First-principles data

compound; space group; system; functional; remark; result; experiment
Ag5 Sb1 Sn1; P4/mmm; cell parameters taken from Pt₅SnSb; optPBE-vdW; -; mean density of states in a window of roughly ±0.2 eV centred on E_F 0.311 states/eV per atom; -
ScSbS; P4/nmm; -; WC; -; mean density of states in a window of roughly ±0.2 eV centred on E_F 0.112 states/eV per atom; -
Co1 Ga3 Ti4; P4/mmm; -; HSE12; -; mean density of states in a window of roughly ±0.2 eV centred on E_F 0.327 states/eV per atom; -
double perovskite Ba₂CoMoO₆; -; -; optB88-vdW+SOC; -; "mean density of states in a window of roughly ±0.2 eV centred on E_F 0.463 states/eV per atom; maximum local spin moment 1.315 Bohr magnetons; maximum magnitude of the site-projected orbital moment 0.082 Bohr magnetons"; ordered moment 2 μB (for Co, 4 K, neutron diffraction)
RaHg2P2; P-3m1; -; hybrid DFT (HSE06); -; mean density of states in a window of roughly ±0.2 eV centred on E_F 0.040 states/eV per atom; -
Ag1 Ta1; Cmme; -; DFT (PBEsol); -; "mean density of states in a window of roughly ±0.2 eV centred on E_F 0.689 states/eV per atom; mean magnitude of the group velocity on the Fermi surface 4.632 10⁵ m/s; Hill shear modulus 46.11 GPa; aggregate Young's modulus Y (VRH) 126.2 GPa; Voigt-Reuss-Hill Poisson ratio ν_VRH 0.368; isotropic aggregate V_P 3.965 km/s"; -
Ag5Al4; Immm; -; DFT (LDA); -; mean density of states in a window of roughly ±0.2 eV centred on E_F 0.370 states/eV per atom; -
Heusler MnCo₂Si; -; -; M06-SX; -; "mean density of states in a window of roughly ±0.2 eV centred on E_F 0.233 states/eV per atom; near-E_F spin polarization 18.73 %; maximum local spin moment 3.623 Bohr magnetons"; ordered moment 3.6 μB (L21, for Mn)
Ga4 Mn1 Mo3; P4/mmm; -; DFT (r2SCAN); not the ground state; "mean density of states in a window of roughly ±0.2 eV centred on E_F 0.701 states/eV per atom; near-E_F spin polarization -5.53 %; maximum local spin moment 3.438 Bohr magnetons"; -
Hf1 Nb1 Se2 Te2; C2/m; +1% (100) biaxial strain; rev-vdW-DF2; -; "mean density of states in a window of roughly ±0.2 eV centred on E_F 0.509 states/eV per atom; strain energy per atom 1.655 meV/atom; average in-plane stress (tensile positive) 1.074 GPa"; -
Si2CGe; Pmc21; -1% biaxial strain in the (100) plane; hybrid DFT (HSE06); -; mean density of states in a window of roughly ±0.2 eV centred on E_F 0.021 states/eV per atom; -
TiNbNi2Zn2; P-3m1; +1.5% biaxial strain in the (0001) plane; DFT (PBEsol); -; "mean density of states in a window of roughly ±0.2 eV centred on E_F 0.482 states/eV per atom; strain energy per atom 5.905 meV/atom; average in-plane stress (tensile positive) 5.380 GPa"; -
Ir3Pt5; P4/mmm; -; vdW-DF-C09; doubtful; mean density of states in a window of roughly ±0.2 eV centred on E_F 1.616 states/eV per atom; -
TaMo3Ni2Co2; Fmm2; on the lattice of TaMo3Rh2Co2; HSE12s; doubtful: the k-mesh, or the interpolation on it, may be too coarse; mean density of states in a window of roughly ±0.2 eV centred on E_F 0.529 states/eV per atom; -
As4 Bi5 Te1; Immm; -; DFT (PBEsol); -; mean density of states in a window of roughly ±0.2 eV centred on E_F 0.351 states/eV per atom; -
Ta2Au; C2/m; -; WC; -; mean density of states in a window of roughly ±0.2 eV centred on E_F 0.821 states/eV per atom; -
Co1 Ru3 Sc2; R-3m; uniaxial strain ∥ [0001]: +2%, transverse dimensions constant; DFT (r2SCAN); -; "mean density of states in a window of roughly ±0.2 eV centred on E_F 0.706 states/eV per atom; near-E_F spin polarization -25.74 %; maximum local spin moment 1.504 Bohr magnetons; orbital magnetic moment of the most magnetic element 0.087 Bohr magnetons; strain energy per atom 5.417 meV/atom; uniaxial stress σ (positive in tension) 5.462 GPa"; -
Fe1 Ru6 Sb1; P4/mmm; -; DFT (PBEsol); -; mean density of states in a window of roughly ±0.2 eV centred on E_F 1.107 states/eV per atom; -
Al2 Ba1 O6 Sn1; P4/mmm; cell parameters taken from BaTi₂SnO₆; hybrid DFT (HSE06); -; mean density of states in a window of roughly ±0.2 eV centred on E_F 0.127 states/eV per atom; -
Hf1 S2 Sn1 Te2; P-3m1; under biaxial strain of +2% in the (0001) plane, other dimensions fixed; r²SCAN+D3(BJ); -; "mean density of states in a window of roughly ±0.2 eV centred on E_F 0.155 states/eV per atom; average in-plane stress (tensile positive) 2.275 GPa"; -
Al5 Au3; Pmmm; -; MS2; -; mean density of states in a window of roughly ±0.2 eV centred on E_F 0.331 states/eV per atom; -
Fe1 Mn4 Ni4 Pt1; P4mm; under biaxial strain of +1.6% in the (001) plane, other dimensions fixed; HISS; -; "mean density of states in a window of roughly ±0.2 eV centred on E_F 0.204 states/eV per atom; near-E_F spin polarization 17.01 %; maximum local spin moment 4.217 Bohr magnetons; strain energy per atom 5.317 meV/atom; average in-plane stress (tensile positive) 3.680 GPa"; -
Fe3 Pd1; Pmmn; -; AM05; -; "mean density of states in a window of roughly ±0.2 eV centred on E_F 1.127 states/eV per atom; near-E_F spin polarization -73.81 %; maximum local spin moment 2.821 Bohr magnetons"; -
Cu1 O1 P1 Th1; P4/nmm; under biaxial strain of +2% in the (110) plane, other dimensions fixed; hybrid DFT (HSE06); -; mean density of states in a window of roughly ±0.2 eV centred on E_F 0.015 states/eV per atom; -
In3 Pd2 Pt1 Zr3; P-62m; cell parameters taken from Ti₃Pd₂PtIn₃; r²SCAN+rVV10; doubtful; mean density of states in a window of roughly ±0.2 eV centred on E_F 0.609 states/eV per atom; -
MgPd4Ag4; I4/mmm; -; mTASK; -; mean density of states in a window of roughly ±0.2 eV centred on E_F 0.282 states/eV per atom; -
B4 Co2 Cr1 Mg1; Pmmm; -; DFT (LDA); -; mean density of states in a window of roughly ±0.2 eV centred on E_F 0.505 states/eV per atom; -
Mo1 Ru5; Cmmm; -; DFT (r2SCAN); -; mean density of states in a window of roughly ±0.2 eV centred on E_F 1.069 states/eV per atom; -
Mg1 Pd4 Pt4; I4/mmm; -; DFT (PBEsol); -; mean density of states in a window of roughly ±0.2 eV centred on E_F 1.180 states/eV per atom; -
Au1 Ca1 Mg3; I4mm; -; DFT (r2SCAN); -; mean density of states in a window of roughly ±0.2 eV centred on E_F 0.539 states/eV per atom; -
Br2 I1 O1 Sb1; C2/m; -; mBEEF; -; mean density of states in a window of roughly ±0.2 eV centred on E_F 0.325 states/eV per atom; -
Cd3 Mg1 Se4; C2/m; +1% axial strain in the [100] direction; vdW-DF; -; mean density of states in a window of roughly ±0.2 eV centred on E_F 0.062 states/eV per atom; -